DFT results

| formula | symmetry | system | experiment | theory | remark | result |
|---|---|---|---|---|---|---|
| (11-20)-oriented NiPtFeMn surface | R3m | thickness t = 5.3 Å | - | MACE-MPA-0 (machine-learned potential) | not the ground state | E_surf 2.02 J/m2 |
| ZnGeN2 (zinc germanium nitride) | P2_1/c | (010) facet, thickness t = 12.7 Å | - | GGA-PBEsol | - | E_surf 1.42 J/m2 |
| hexagonal tungsten disilicide | - | Mn replacing W (Mn_W), sublattice concentration 1/9 | - | r2SCAN+rVV10 | doubtful: the moment doesn't fit the electron count, so bands are partly filled on this k-mesh | total spin magnetic moment of the cell 1.443 μB; max. atomic spin moment ms 1.891 μB |
| MoNbS4 | P-3m1 | - | - | GFN1-xTB (tight binding) | - | density of states N(E) averaged over approximately EF ± 0.4 eV 0.462 states/eV per atom |
| GaBNP | P-6m2 | - | - | PBE+D3(BJ) | - | lattice constant a 3.199 angstrom; c-axis length 6.726 angstrom |
| HfWCN | P3m1 | neutral C-on-N antisite, 36-atom cell, from the pure elements | - | RPBE | doubtful: it includes the strain energy of another functional's geometry | formation energy E_f 1.79 eV |
| (11-20)-oriented CuPt-ordered AlInP2 surface | - | thickness t = 4.0 Å | In0.5Al0.5P (zincblende random alloy, F-43m): smallest direct gap = 2.6 eV (film, low-temperature optical absorption) | GGA-PBEsol | - | calculated direct band gap 2.087 eV |
| Ru2PS2Br | P2_1 | Te replacing Br (Te_Br), sublattice concentration 1/4 | - | LDA | doubtful | substitutional energy 0.64 eV |